When AlB2-type ScB2 (space group P6/mmm) is calculated with r²SCANh, the lattice constant a is 3.139 Å and the lattice constant c is 3.522 Å. Experimentally, it has a = 3.146, c = 3.518 Å (hexagonal).
When Re4Si7 (space group Cm) is calculated with revTPSS, the lattice constant a is 23.010 Å, the lattice constant b is 3.119 Å, the lattice constant c is 8.286 Å and the cell angle β is 92.51 degrees.
We ran RPBE on Cd2SiO4 (space group Fddd) and found that its lattice constant a is 6.212 Å, its lattice constant b is 10.191 Å and its lattice constant c is 11.993 Å. Experimentally, it has a = 6.011 Å (single crystal, single-crystal X-ray diffraction, on the paper's own axes).
We ran BEEF-vdW on HgCdSBr (space group Cmmm) and found that its lattice constant a is 9.814 Å, its lattice constant b is 17.805 Å and its lattice constant c is 5.549 Å.
We ran PBEsol on Bi2Ge3O9 (space group P63/m) and found that its lattice constant a is 6.951 Å and its lattice constant c is 9.979 Å. When Bi2Ge3O9 (P63/m) is measured, a = 7.006, c = 9.786 Å (diffraction).
We ran r²SCAN+D4 on C15 LaPt2 (space group Fd-3m) and found that its lattice constant a is 7.799 Å. In the lab, it shows a = 7.774 Å (diffraction).
When rock-salt KCl is calculated with revPBE, the lattice constant a is 6.552 Å. Measurements on KCl (Fm-3m) find a = 6.29 Å (300 K).
We ran BEEF-vdW on Bi12TiO20 (space group I23) and found that its lattice constant a is 10.413 Å. In the lab, it shows a = 10.176 Å (γ, bcc sillenite).